Calculated properties

According to PBEsol, beta-MoGe2 in I4/mmm (-0.5% biaxial strain in the (001) plane) (remark: without LO-TO splitting) has a top optical phonon of 264 cm-1. At the PET-OMat-S (machine-learned potential) level, monoclinic Ti-Ag-Cu-Al compound Ti2AgCu3Al2 in Pm, monoclinic (remark: without LO-TO splitting) shows a top optical phonon of 361 cm-1. According to PBEsol, Cu3Sn in P63/mmc (+1.5% uniaxial strain along [1-100]) (remark: doubtful: the k-mesh, or the interpolation on it, may be too coarse; without LO-TO splitting) has a top optical phonon of 229 cm-1. According to PET-MAD-S 1.6 (machine-learned potential), trigonal magnesium zinc sulfide MgZnS2 in P3m1, trigonal (remark: without LO-TO splitting) has a top optical phonon of 362 cm-1. According to PBE, tetragonal titanium oxide TiO2 in P42/mnm, tetragonal (at the lattice parameters of SnO2) (remark: without LO-TO splitting) has a top optical phonon of 602 cm-1. Measurements on unstrained TiO2 (rutile, P42/mnm) find a highest zone-centre phonon of 24.78 THz (B2g mode, Raman scattering). According to PET-MAD-S 1.6 (machine-learned potential), WMoP3Sb in Cm (remark: without LO-TO splitting) has a top optical phonon of 434 cm-1. According to PET-OMat-S (machine-learned potential), hexagonal niobium titanium nitride NbTiN2 in P-6m2, hexagonal (remark: without LO-TO splitting) has a top optical phonon of 614 cm-1. At the PBEsol level, cubic K2TaPO6 in Fm-3m, cubic (remark: without LO-TO splitting) shows a top optical phonon of 876 cm-1. At the PBE level, NiAs-type SnCu (remark: without LO-TO splitting) shows a top optical phonon of 219 cm-1. According to PET-OMat-S (machine-learned potential), TiMoN2 in P63/mmc (-1% biaxial strain in the (0001) plane) (remark: without LO-TO splitting) has a top optical phonon of 618 cm-1. At the SevenNet-l3i5 (machine-learned potential) level, monoclinic magnesium cadmium zinc oxide MgCdZn2O4 in Pm, monoclinic (remark: without LO-TO splitting) shows a top optical phonon of 530 cm-1. According to PBEsol, tetragonal lead zirconium titanium oxide Pb2ZrTiO6 in P4mm, tetragonal ((001) biaxial strain, ε = +2.4%) (remark: without LO-TO splitting) has a top optical phonon of 789 cm-1. At the PET-OMat-S+D3(BJ) (machine-learned potential) level, trigonal Ga4Te3S in P3m1, trigonal (remark: without LO-TO splitting) shows a top optical phonon of 288 cm-1. According to vdW-DF-cx, As in Cmce (remark: without LO-TO splitting) has a top optical phonon of 247 cm-1. As measured, it has a highest zone-centre phonon of 257.9 cm⁻¹ (orthorhombic black-phosphorus type, polarised Raman spectroscopy). According to PET-OMat-S (machine-learned potential), zinc-blende AlP (remark: without LO-TO splitting) has a top optical phonon of 427 cm-1. In experiments on it, the zone-centre TO phonon is 439 cm⁻¹ (sphalerite, 298 K). According to PBE, GaAl2Sb3 in I-4m2 (+1% uniaxial strain along [001]) (remark: without LO-TO splitting) has a top optical phonon of 326 cm-1. According to MACE-MPA-0 (machine-learned potential), tetragonal lanthanum bismuth aluminum oxide LaBiAl2O6 in P4/mmm, tetragonal (remark: without LO-TO splitting) has a top optical phonon of 650 cm-1. At the PET-OMAD-S (machine-learned potential) level, monoclinic lead silicide PbSi5 in P2/m, monoclinic (remark: without LO-TO splitting) shows a top optical phonon of 479 cm-1. According to PBE, rhombohedral yttrium thallium oxide YTlO3 in R32, rhombohedral (remark: without LO-TO splitting) has a top optical phonon of 528 cm-1. According to PET-OMat-S+D3(BJ) (machine-learned potential), trigonal Al4TeSe2S in P3m1, trigonal (remark: without LO-TO splitting) has a top optical phonon of 458 cm-1. At the Stillinger-Weber (force field) level, trigonal HgZnSeTe in P3m1, trigonal (remark: without LO-TO splitting) shows a top optical phonon of 291 cm-1. According to PBE, orthorhombic lead tin oxide PbSnO3 in Amm2, orthorhombic (remark: without LO-TO splitting) has a top optical phonon of 606 cm-1. At the Tersoff (force field) level, SiO2 in Imma (+1.6% biaxial strain in the (100) plane, other dimensions held) (remark: without LO-TO splitting) shows a top optical phonon of 1201 cm-1. Measurements on unstrained SiO2 (P42/mnm) find a highest zone-centre phonon of 966.2 cm⁻¹ (Raman). According to PET-OMat-S (machine-learned potential), rhombohedral SnGe3Te4 in R3m, rhombohedral (remark: without LO-TO splitting) has a top optical phonon of 146 cm-1. According to r²SCAN, VSi in Fm-3m (remark: without LO-TO splitting) has a top optical phonon of 402 cm-1. At the MACE-MPA-0 (machine-learned potential) level, a sheet of HfZrS4 (+1.6% uniaxial strain along a shortest lattice vector) (remark: without LO-TO splitting) shows a top optical phonon of 310 cm-1. At the PBE level, AlB2-type HfB2 (remark: without LO-TO splitting) shows a top optical phonon of 804 cm-1. At the LDA level, rhombohedral Cu2AsBr in R3m, rhombohedral (remark: without LO-TO splitting) shows a top optical phonon of 290 cm-1. According to PBE, the aluminum nitride AlN (under 3 GPa) (remark: without LO-TO splitting) has a top optical phonon of 717 cm-1. Experimentally, AlN (F-43m) has a highest zone-centre phonon of 646 cm⁻¹ (film, infrared spectroscopic ellipsometry). At the PBE level, SiGe in P-3m1 (+3% biaxial strain in the (0001) plane) (remark: without LO-TO splitting) shows a top optical phonon of 429 cm-1. Measurements on Si0.5Ge0.5 (diamond-type random alloy, Fd-3m) find a highest zone-centre phonon of 490 cm⁻¹ (film, 300 K, Raman scattering). At the EAM (force field) level, rhombohedral Ni-Ag-Cu compound NiAgCu2 in R-3m, rhombohedral (remark: without LO-TO splitting) shows a top optical phonon of 262 cm-1. According to CHGNet 0.3.0 (machine-learned potential), CuPt-ordered GaAlAs2 (uniaxially strained by +3% along [0001], zero transverse strain) (remark: without LO-TO splitting) has a top optical phonon of 221 cm-1.